Calculated properties

compound, space group, system, functional, remark, ionization potential [eV], experiment
Pb3Sn2S5, C2/m, "(010) surface, 8.8 Å film", r2SCAN, -, 4.20, -
rutile VO2, P42/mnm, "(001) surface, 4.2 Å film", r2SCAN, -, 5.11, -
SnGeSe2, Cmc21, "(110) surface, 4.2 Å film", r2SCAN, -, 5.58, -
delta-GaSe, P63mc, "sheet, 3 layers", r2SCAN+D3(BJ), -, 5.55, GaSe (phase not stated): ionisation energy 5.4 eV
MgO, Fm-3m, "(110) surface, 11.9 Å film", PBE+D3, -, 4.35, MgO (Fm-3m): ionisation energy 9.1 eV (UPS)
ordered GaSe0.5S0.5, P-3m1, "freestanding sheet, 4 layers", r2SCAN+rVV10, -, 5.63, -
GeSi2N4, P21/m, "(010) surface, 4.4 Å film", PBEsol, -, 5.97, -
Hg4ZnSeTe4, R3m, "(11-20) surface, 9.0 Å film", LDA, -, 5.16, -
ordered AlP0.5Sb0.5, R3m, "(11-20) surface, 6.2 Å film", PBE, -, 5.09, -
Al3N2As, Imm2, "(100) surface, 4.9 Å film", PBE, -, 5.09, -
sinoite (Si2N2O), -, "(010) surface, 11.1 Å film", PBE, -, 6.57, -
Mo3TlTe3, P63/m, "(0001) surface, 9.2 Å film", rSCAN, -, 4.63, -
chalcopyrite CuInSe2, I-42d, "(110) surface, 8.2 Å film", LDA, -, 5.18, "CuInSe2 (I-42d): ionisation energy 5.65 eV (single crystal, (011) face, photoelectron spectroscopy)"
InGaAl2O6, P-3m1, "(10-10) surface, 5.5 Å film", PBE+D3(BJ), -, 6.42, -
ordered W0.5Mo0.5S1.25Se0.75, -, "Se-site I (site 2 of 3) in a sheet, 16.7% I", LDA, doubtful, 4.15, -
ordered InSe0.5Te0.5, -, freestanding sheet, HSE06, doubtful, 5.89, -
Sc4AlGaN6, C2/m, "(010) surface, 13.8 Å film", PBEsol, -, 3.40, -
ordered MgBr0.5Cl1.5, C2/m, "freestanding sheet, 2 layers", PBEsol+D3(BJ), -, 8.14, -
Pb2Be2MgS5, C2/m, "(100) surface, 6.4 Å film", PBE, -, 5.36, -
C7Si, P3m1, "(11-20) surface, 6.6 Å film", HSE06, "doubtful: the step to a band edge, which was taken from another method's bands, may not hold here", 5.22, -
GaAlBAs3, P3m1, "(11-20) surface, 7.7 Å film", HSE06@PBE, -, 5.43, -
NaLiNb2Br12, Pc, "sheet, 2 layers", PBE+D3(BJ), doubtful, 6.60, -
ordered W0.5Mo0.5SSe, Cm, "freestanding sheet, 2 layers", HSE06@PBE, doubtful, 4.62, -
stishovite (SiO2), P42/mnm, "(110) surface, 8.9 Å film", LDA, -, 8.02, SiO2 (amorphous): ionisation energy 9.4 eV